{"compound": "CoAlRuCu", "space_group": "No. 139", "method": "r²SCAN", "average volume per atom [Å³/atom]": 13}
{"compound": "Sn5Pb4Si", "space_group": "No. 160", "method": "LDA", "average volume per atom [Å³/atom]": 33}
{"compound": "Ca3Mg2Cu2As4", "space_group": "No. 164", "method": "vdW-DF3-opt1", "average volume per atom [Å³/atom]": 21}
{"compound": "RuPt", "space_group": "No. 164", "method": "GGA-PBEsol", "average volume per atom [Å³/atom]": 14}
{"compound": "BaCa3S4", "space_group": "No. 65", "method": "GGA-PBEsol", "average volume per atom [Å³/atom]": 25}
{"compound": "PbSe2", "space_group": "I4/mcm", "system": "-0.75% uniaxial strain along [100]", "method": "sX-LDA", "average volume per atom [Å³/atom]": 26}
{"compound": "Mn4Pd", "space_group": "No. 139", "method": "GGA-PBEsol", "remark": "not the ground state", "average volume per atom [Å³/atom]": 11}
{"compound": "aluminum nitride (AlN)", "space_group": "No. 136", "system": "+1% biaxial strain in the (110) plane", "method": "GGA-PBEsol", "average volume per atom [Å³/atom]": 11, "measured": "unstrained AlN (P63mc): volume 10.43 Å³/atom (diffraction)"}
{"compound": "MgHg2Cd3S3Te3", "space_group": "No. 157", "method": "SevenNet-l3i5 (machine-learned potential)", "average volume per atom [Å³/atom]": 31}
{"compound": "Al4TeSeS2", "space_group": "R3m", "method": "r2SCAN+rVV10+SOC", "average volume per atom [Å³/atom]": 25}
{"compound": "B2 PdLi", "method": "HSEsol", "average volume per atom [Å³/atom]": 13, "measured": "volume 13.19 Å³/atom (diffraction)"}
{"compound": "SrAg2S2", "space_group": "No. 164", "method": "r²SCAN", "average volume per atom [Å³/atom]": 22}